Calculations on BaPd2Pb2 (space group P4/nmm, tetragonal) with r²SCAN yield a ΔEf of -0.59 eV/atom. With r²SCAN, we obtain for Cs5AuSn4 (space group I-4, tetragonal) a ΔEf of -0.37 eV/atom. Calculations on LaNi6P2 (space group Cmcm, orthorhombic) with r²SCAN yield a ΔEf of -0.54 eV/atom. With r²SCAN, we obtain for MgRhPdSb (space group F-43m, cubic) (spin-unpolarized) a ΔEf of -0.52 eV/atom. Calculations on Y3Mg3Ga2Si (space group P-6, hexagonal) with r²SCAN yield a ΔEf of -0.58 eV/atom. As measured, YPt (Pnma) has a formation enthalpy of -208 kJ/mol (powder, direct synthesis calorimetry at 1473 K). Calculations on FeB-type YPt (space group Pnma) with GGA-PBEsol yield a ΔEf of -1.23 eV/atom. Calculations on RbFeCl4 (space group Amm2) with r²SCAN+U+rVV10 yield a ΔEf of -1.43 eV/atom. With r²SCAN+rVV10, we obtain for Ag2NiBr6 (space group R-3, rhombohedral) a ΔEf of -0.40 eV/atom. Calculations on RbCrF3 (space group P3121, trigonal) with r²SCAN+U+rVV10 yield a ΔEf of -2.88 eV/atom. Calculations on Sr7Au3 (space group P63mc) with GGA-PBE yield a ΔEf of -0.54 eV/atom. With r²SCAN+rVV10, we obtain for MnRhBi2 (space group P-3m1, trigonal) a ΔEf of -0.17 eV/atom. Calculations on NdZrAs (space group P4/nmm, tetragonal) with r²SCAN+rVV10 yield a ΔEf of -1.16 eV/atom. Calculations on KNaMnS6 (space group R3, rhombohedral) with r²SCAN yield a ΔEf of -0.72 eV/atom. Calculations on YbHfTa2Ge2 (space group P4mm, tetragonal) with r²SCAN yield a ΔEf of -0.53 eV/atom. Calculations on SiH2S (space group C2/m) with r²SCAN+D4 yield a ΔEf of -0.28 eV/atom. Calculations on Li2TiTeO6 (space group R3, rhombohedral) with r²SCANh yield a ΔEf of -2.19 eV/atom. With r²SCAN+U, we obtain for Li17Mn7SeO25 (space group Cm, monoclinic) a ΔEf of -2.10 eV/atom. Calculations on BaAl2GeSe6 (space group P1, triclinic) with HSEsol yield a ΔEf of -1.12 eV/atom. In the lab, Ba2TiO4 (P21/c) shows a formation enthalpy of -2243 kJ/mol (298 K). Calculations on Ba2TiO4 (space group Ama2) with r²SCAN yield a ΔEf of -3.25 eV/atom. With r²SCAN, we obtain for LuTaO4 (space group I41/a, tetragonal) a ΔEf of -3.51 eV/atom. Experimentally, VOCl (Pmmn) has a formation enthalpy of -607 kJ/mol (298.15 K). With r²SCAN, we obtain for VOCl (space group Pmmn, orthorhombic) a ΔEf of -2.22 eV/atom. Measurements on Zn(OH)2 (beta) find a formation enthalpy of -641.91 kJ/mol (298 K). With r²SCAN+rVV10, we obtain for Zn(OH)2 (space group Cmc21, orthorhombic) (spin-unpolarized) a ΔEf of -1.28 eV/atom. With r²SCAN+U, we obtain for LiAlVF6 (space group P312, trigonal) a ΔEf of -3.42 eV/atom. With r²SCAN, we obtain for Cs2TlGaF6 (space group Fm-3m, cubic) a ΔEf of -2.84 eV/atom.